Simulation summary

Task: estimate the MS2 result for H-phase Ti2CS.
Answer: heat of formation -1.4 eV per atom

Q: What does r2SCANh give for yellow InCl?
A: The theoretical smallest direct band-gap energy E_g,dir is 2.95 eV.

Q: What does r2SCAN+D3 give for EuO (space group Fm-3m)?
A: The μ_spin(Eu) is 6.64 Bohr magnetons.
Experimentally, it has an ordered moment of 6.9 μB (rock salt, for Eu).

Task: estimate the rev-vdW-DF2 result for 3C-GaP.
Answer: compression modulus 78 GPa
As measured, it has a bulk modulus of 88.7 GPa.

Task: estimate the r2SCAN+D4 result for Ba5(BO3)3F (space group Pnma).
Answer: mean atomic volume 16 Å3/atom
As measured, it has a volume of 16.12 Å³/atom (293 K, diffraction).

Q: What does HSEsol give for B6P (space group R-3m)?
A: The θ_D is 1403 K.
As measured, it has a Debye temperature of 1160 K (boron carbide type, from elastic constants, sound velocities).

Task: estimate the G0W0 from PBE result for ZrSeS (space group P3m1) (structure relaxed with r2SCAN+rVV10).
Answer: theoretical smallest direct band-gap energy E_g,dir 2.24 eV

Q: What does vdW-DF2 give for wurtzite GaN?
A: The single-crystal elastic constant C33 is 321 GPa, the single-crystal elastic constant C44 is 84.8 GPa and the single-crystal elastic constant C66 is 102 GPa.
Experiment gives GaN (P63mc) a C33 of 398 GPa (wurtzite, single crystal, bulk), a C44 of 105 GPa (298 K) and a C66 of 122 GPa (wurtzite, Brillouin scattering).